First-principles data

PET-OMAD-S (machine-learned potential) run on GeBiSbSe4 (space group I-4m2), at 8 GPa finished: mean atomic volume = 23.2 Å³/atom
PBEsol run on Co-Al compound Co2Al5 (space group P6_3/mmc), +1.5% equibiaxial strain in (0001) finished: mean atomic volume = 13.8 Å³/atom [lab value: unstrained Co2Al5 (P63/mmc): volume 13.67 Å³/atom (diffraction)]